HfPd$_7$ in No. 225 was studied in PET-OMat-S (machine-learned potential), where its atomic volume equals 15.7 Å^3/atom.

Ga$_2$GeTe in No. 43 (ordered I-4 structure) was studied in DFT (PBEsol), where its atomic volume equals 26.5 Å^3/atom.

MoSe$_6$W$_2$ in No. 187 ((0001) plane strained biaxially by -0.75%) was studied in r2SCAN+D3(BJ), where its atomic volume equals 20.9 Å^3/atom.

Within Stillinger-Weber (force field), Cd2Hg6S5Te3 in P3m1 is found to have an atomic volume of 27.9 Å^3/atom.

Within PET-OMat-S (machine-learned potential), Zr2MnIr2CuAl2 in P-4m2 (P-4m2 order with 100% unlike pairs) is found to have an atomic volume of 15.5 Å^3/atom.

Ge$_5$Sn in No. 11 ((001) plane strained biaxially by +1%) was studied in GFN1-xTB (tight binding), where its atomic volume equals 25.8 Å^3/atom.

When CH4N2O (P-421m) is measured, the volume is 9.11 Å³/atom (293 K, diffraction). urea (CH$_4$N$_2$O) in No. 113 was studied in MACE-MPA-0+D3(BJ) (machine-learned potential), where its atomic volume equals 9.4 Å^3/atom.

Within DFT (r2SCAN), ordered Ga$_{0.5}$Al$_{0.5}$As in No. 156 is found to have an atomic volume of 22.8 Å^3/atom.

Pt$_2$SSe$_5$Ti in No. 156 ((0001) plane strained biaxially by +2%) was studied in r2SCAN+D3(BJ), where its atomic volume equals 21.4 Å^3/atom.

AlCrHfRu in No. 216 (FM configuration) was studied in DFT (LDA), where its atomic volume equals 14.7 Å^3/atom.

ordered CaAl$_{1.5}$Ga$_{2.5}$ in No. 38 was studied in DFT (PBEsol), where its atomic volume equals 20.2 Å^3/atom.

In4PAsSb2 in Aem2 was studied in MACE-MPA-0 (machine-learned potential), where its atomic volume equals 31.8 Å^3/atom.

As measured, AsGa (F-43m) has a volume of 22.59 Å³/atom (diffraction). Within SG4, rock-salt AsGa is found to have an atomic volume of 18.5 Å^3/atom.

Within DFT (r2SCAN), AgAl$_5$Ti$_4$ in No. 123 (uniaxial [001] strain of +1.6%) is found to have an atomic volume of 16.2 Å^3/atom.

Within r2SCAN+SOC, C$_3$PZr$_4$ in No. 166 is found to have an atomic volume of 14.4 Å^3/atom.

C5H3BrN2O2 in P1 (at 4 GPa) was studied in rVV10, where its atomic volume equals 10.0 Å^3/atom.

Within PET-OMAD-S (machine-learned potential), Cd$_4$S$_4$SeZn in No. 1 (uniaxial [010] strain of -0.5%) is found to have an atomic volume of 24.1 Å^3/atom.

BMnO$_3$ in No. 167 was studied in DFT (r2SCAN), where its atomic volume equals 9.0 Å^3/atom.

As$_3$I$_2$NaO$_4$ in No. 38 (under 8 GPa pressure) was studied in r2SCAN+D3(BJ), where its atomic volume equals 15.3 Å^3/atom.

In experiments on C6H6O4 (P21), the volume is 9.73 Å³/atom (173 K, diffraction). Within r2SCAN+D3(BJ)-ATM, C$_6$H$_6$O$_4$ in No. 4 is found to have an atomic volume of 9.3 Å^3/atom.

As measured, unstrained C8H20Cu2I2N4S4 (P-1) has a volume of 12.75 Å³/atom (296 K, diffraction). C8H20Cu2I2N4S4 in P-1 (+0.75% biaxial strain in the (010) plane) was studied in r2SCAN+D3(BJ), where its atomic volume equals 12.2 Å^3/atom.

In the lab, Mn (I-43m) at ambient pressure shows a volume of 12.20 Å³/atom (diffraction). Mn in No. 194 (under 10 GPa pressure) was studied in PET-OMAD-S (machine-learned potential), where its atomic volume equals 10.0 Å^3/atom.

SrBi2S6 in P-31m was studied in DFT (PBEsol), where its atomic volume equals 27.3 Å^3/atom.

BeCd$_4$MgSe$_4$Te$_2$ in No. 25 (under 3 GPa pressure) was studied in hybrid DFT (HSE06), where its atomic volume equals 26.9 Å^3/atom.

AgC$_2$Rb in No. 123 was studied in DFT (r2SCAN), where its atomic volume equals 26.8 Å^3/atom.

Within MACE-MPA-0 (machine-learned potential), Pb3CdSe4 in P4/mmm (+1% biaxial strain in the (100) plane) is found to have an atomic volume of 28.9 Å^3/atom.

Experimentally, C6H12O2 (P-1) has a volume of 8.85 Å³/atom (150 K, diffraction). Within r2SCAN+D3(BJ), C$_6$H$_{12}$O$_2$ in No. 2 (remark: doubtful: the cell isn't fully relaxed) is found to have an atomic volume of 8.2 Å^3/atom.

CrSbO4 in Cmmm was studied in DFT (PBEsol), where its atomic volume equals 10.8 Å^3/atom.

Within PET-OMAD-S (machine-learned potential), Ir2AgRu4 in Imm2 (at 6 GPa) is found to have an atomic volume of 13.7 Å^3/atom.

CoGe in No. 194 was studied in DFT (PBEsol), where its atomic volume equals 13.3 Å^3/atom.

Within DFT (PBEsol), AsFSr in No. 63 is found to have an atomic volume of 20.2 Å^3/atom.

GeSe$_2$ in No. 92 was studied in DFT (PBEsol), where its atomic volume equals 26.1 Å^3/atom.